DFT results

tetragonal Ge2LaRu2 (I4/mmm), +2% (110) biaxial strain
functional: MACE-MPA-0 (machine-learned potential)
remark: without LO-TO splitting
highest zone-center phonon frequency: 251 cm⁻¹

rhombohedral ordered In1.5Ga0.5S3 (R3)
functional: MACE-MPA-0 (machine-learned potential)
remark: without LO-TO splitting
highest zone-center phonon frequency: 317 cm⁻¹

zinc blende AlAs (F-43m), +0.5% (001) biaxial strain
functional: WC
remark: without LO-TO splitting
highest zone-center phonon frequency: 352 cm⁻¹
experiment: unstrained AlAs (zinc blende, F-43m): highest zone-centre phonon 363 cm⁻¹ (Raman)

rhombohedral ordered Mg0.5Zn0.5O (R3m)
functional: MACE-MPA-0 (machine-learned potential)
remark: without LO-TO splitting
highest zone-center phonon frequency: 516 cm⁻¹

marcasite-type OsP2 (Pnnm), +1.6% strain applied along the [010] axis
functional: r²SCAN
remark: without LO-TO splitting
highest zone-center phonon frequency: 525 cm⁻¹

trigonal AgCuI2 (P3m1)
functional: GFN1-xTB (tight binding)
remark: without LO-TO splitting
highest zone-center phonon frequency: 179 cm⁻¹

hexagonal ReSSe (P63mc)
functional: optB88-vdW
remark: without LO-TO splitting
highest zone-center phonon frequency: 351 cm⁻¹

orthorhombic O6Pb2SnTi (Pmm2), using the Ba2SnTiO6 cell parameters
functional: SevenNet-l3i5 (machine-learned potential)
remark: without LO-TO splitting
highest zone-center phonon frequency: 641 cm⁻¹

orthorhombic AsGaLuP (Pmm2), ε_biax = +1.6% in the (010) plane, all other strains zero
functional: GGA-PBEsol
remark: without LO-TO splitting
highest zone-center phonon frequency: 301 cm⁻¹

marcasite P2Ru
functional: GGA-PBEsol
remark: without LO-TO splitting
highest zone-center phonon frequency: 509 cm⁻¹

LiI (P63mc), +2.4% biaxial strain in the (0001) plane, other dimensions held
functional: GGA-PBE
remark: without LO-TO splitting
highest zone-center phonon frequency: 274 cm⁻¹
experiment: LiI (Fm-3m): highest zone-centre phonon 144 cm⁻¹ (film, far-infrared transmission)

tetragonal Al2O6PbTi (P4/mmm)
functional: GGA-PBE
remark: without LO-TO splitting
highest zone-center phonon frequency: 861 cm⁻¹

tetragonal CaO9Pb2Sn3 (P4mm)
functional: MACE-MPA-0+D3(BJ) (machine-learned potential)
remark: without LO-TO splitting
highest zone-center phonon frequency: 721 cm⁻¹

hexagonal ordered In0.5Ga0.5Te (P63mc)
functional: PET-OMAD-S+D3(BJ) (machine-learned potential)
remark: without LO-TO splitting
highest zone-center phonon frequency: 250 cm⁻¹

MgTiO3 (Pm-3m)
functional: GGA-PBE
remark: without LO-TO splitting
highest zone-center phonon frequency: 615 cm⁻¹
experiment: MgTiO3 (R-3): highest zone-centre phonon 714 cm⁻¹ (powder, 293 K, Raman spectroscopy)

orthorhombic BrIN2Ti2 (Pmm2)
functional: PBE+D3(BJ)
remark: without LO-TO splitting
highest zone-center phonon frequency: 627 cm⁻¹

tetragonal AlRu2Ti (P4/mmm), +2% strain applied along the [001] axis
functional: GGA-PBE
remark: without LO-TO splitting
highest zone-center phonon frequency: 334 cm⁻¹

CuAu-ordered In0.5Ga0.5Sb, [110]–[001] shear strain: +3.6%
functional: GGA-PBEsol
remark: without LO-TO splitting
highest zone-center phonon frequency: 202 cm⁻¹

Ni3Fe4 (C2/m)
functional: PET-OMat-S (machine-learned potential)
remark: without LO-TO splitting
highest zone-center phonon frequency: 279 cm⁻¹

Ni5Cu3In4 (P3m1)
functional: SevenNet-0 (machine-learned potential)
remark: without LO-TO splitting
highest zone-center phonon frequency: 188 cm⁻¹

rhombohedral Co4Mn3 (R-3m)
functional: MEAM (force field)
remark: without LO-TO splitting
highest zone-center phonon frequency: 255 cm⁻¹

α-quartz SiO2 (P3221)
functional: GGA-PBE
remark: without LO-TO splitting
highest zone-center phonon frequency: 1131 cm⁻¹
experiment: highest zone-centre phonon 1157 cm⁻¹ (1.5 K, infrared reflectivity fit)

cubic Se4TaTl3 (I-43m)
functional: GGA-PBE
remark: without LO-TO splitting
highest zone-center phonon frequency: 266 cm⁻¹

monoclinic LuO8Ta2Y (P2)
functional: MACE-MPA-0 (machine-learned potential)
remark: without LO-TO splitting
highest zone-center phonon frequency: 783 cm⁻¹

rhombohedral Ga4In3P7 (R3m)
functional: PET-OMat-S (machine-learned potential)
remark: without LO-TO splitting
highest zone-center phonon frequency: 361 cm⁻¹

wurtzite CdSe, ε_biax = +2.4% in the (0001) plane, all other strains zero
functional: bond-order (force field)
remark: without LO-TO splitting
highest zone-center phonon frequency: 213 cm⁻¹

rhombohedral MnRu4 (R-3m)
functional: MACE-MPA-0 (machine-learned potential)
remark: without LO-TO splitting
highest zone-center phonon frequency: 183 cm⁻¹

orthorhombic ordered Ta0.5Nb0.5N (Pmm2)
functional: LDA
remark: without LO-TO splitting
highest zone-center phonon frequency: 605 cm⁻¹

orthorhombic Ge2PbSn (Pmm2), -1.6% (100) biaxial strain
functional: GGA-PBEsol
remark: without LO-TO splitting
highest zone-center phonon frequency: 219 cm⁻¹

KTlCl2 (P-3m1)
functional: GGA-PBEsol
remark: without LO-TO splitting
highest zone-center phonon frequency: 158 cm⁻¹

rhombohedral B2In3N5 (R3m)
functional: PET-OMAD-S (machine-learned potential)
remark: without LO-TO splitting
highest zone-center phonon frequency: 1230 cm⁻¹

trigonal ordered Sc0.5In0.5N (P-3m1)
functional: GGA-PBE
remark: without LO-TO splitting
highest zone-center phonon frequency: 607 cm⁻¹